Crystal & Space group & System & expt. & Functional & Remark & Mean atomic volume [Å³/atom] \\
\hline
RbLaTa2O7 & P4/mmm & +1% biaxial strain in the (110) plane & - & PET-OMAD-S (machine-learned potential) & - & 16 \\
WZ AlAs & - & -1.2% uniaxial strain along [11-20] & unstrained AlAs (F-43m): volume 22.67 Å³/atom (diffraction) & GFN1-xTB (tight binding) & - & 22 \\
ordered HgTe$_{0.375}$Se$_{0.25}$S$_{0.375}$ & P4mm, tetragonal & - & - & DFT (PBE) & - & 36 \\
TaCs3O8 & I-42m, No. 121 & +3% (110) biaxial strain & - & DFT (LDA) & - & 18 \\
MoSSe & P6$_3$mc, hexagonal & - & - & PBE+D3(BJ) & - & 18 \\
SnSi11 & C2 & - & - & DFT (LDA) & - & 21 \\
TiPt3SSe7 & Pm & at 3 GPa & - & r2SCAN+D3(BJ) & - & 20 \\
PdCoBaAs$_2$ & I$\bar{4}$m2, tetragonal & - & - & MACE-MPA-0 (machine-learned potential) & not the ground state & 22 \\
SnSi2 & C2/m & - & - & PET-OMat-S (machine-learned potential) & - & 25 \\
ordered Ga$_{0.75}$Al$_{0.25}$N & Pm, monoclinic & Pm order with 33% unlike pairs & - & GFN1-xTB (tight binding) & - & 13 \\
W6RhPt & P4/mmm & +1% biaxial strain in the (001) plane & - & DFT (PBEsol) & - & 15 \\
stishovite (SiO$_2$) & - & -1.2% uniaxial strain along [110] & unstrained SiO2 (P42/mnm): volume 7.75 Å³/atom (diffraction) & DFT (PBEsol) & - & 8 \\
ordered BaHf$_{0.5}$Zr$_{0.5}$O$_3$ & P4/mmm, tetragonal & at 1.5 GPa & - & MACE-MPA-0 (machine-learned potential) & - & 15 \\
NbFeTe$_4$ & Pm, monoclinic & +3% biaxial strain in the (001) plane & - & rev-vdW-DF2 & - & 25 \\
YSc4InN6 & Cm & - & - & DFT (r2SCAN) & - & 12 \\
AlBaSiH & P3m1, trigonal & +0.5% biaxial strain in the (0001) plane & - & DFT (LDA) & - & 20 \\
SnTi$_2$Pb$_3$O$_9$ & Pm, monoclinic & +2.25% biaxial strain in the (001) plane & - & DFT (r2SCAN) & - & 13 \\
Zn$_2$PCl & P$\bar{6}$m2, hexagonal & - & - & DFT (r2SCAN) & - & 20 \\
hcp Mg & P63/mmc & - & volume 23.24 Å³/atom (diffraction) & DFT (PBEsol) & - & 23 \\
GaAg$_2$Ba & R$\bar{3}$m, rhombohedral & +1% biaxial strain in the (0001) plane & - & PET-MAD-S 1.6 (machine-learned potential) & - & 27 \\
WZ InP & - & +1% biaxial strain in the (0001) plane & unstrained InP (F-43m): volume 25.41 Å³/atom (diffraction) & DFT (PBEsol) & - & 26 \\
ZrHfLaNaO$_6$ & I$\bar{4}$, tetragonal & - & - & DFT (r2SCAN) & - & 13 \\
wolframite-type TaScO$_4$ & - & - & - & DFT (PBEsol) & - & 12 \\
BiInZnNi & P3m1, trigonal & - & - & DFT (LDA) & - & 19 \\
zincblende ZnO & - & - & ZnO (P63mc): volume 11.90 Å³/atom (293 K, diffraction) & DFT (LDA) & - & 11 \\
NbMnN & I41md & +2% biaxial strain in the (001) plane & - & PET-OMat-S (machine-learned potential) & - & 13 \\
cotunnite-type ThS$_2$ & - & - & volume 22.25 Å³/atom (diffraction) & SevenNet-0 (machine-learned potential) & - & 23 \\
IrCu3Al8 & C222 & +2% biaxial strain in the (001) plane & - & DFT (PBE) & - & 16 \\
ordered Mg$_{0.25}$Zn$_{0.75}$O & Pmm2, orthorhombic & at 10 GPa & - & SevenNet-l3i5+D3(BJ) (machine-learned potential) & - & 11 \\
Mn$_4$Sc$_3$LuSi$_4$ & Pm, monoclinic & - & - & DFT (PBE) & - & 16 \\
AgLiB$_2$Si$_2$ & P$\bar{3}$m1, trigonal & - & - & DFT (PBEsol) & - & 13 \\
AlGa$_3$Eu & I4mm, tetragonal & +1.6% uniaxial strain along [001] & - & SevenNet-0 (machine-learned potential) & - & 21 \\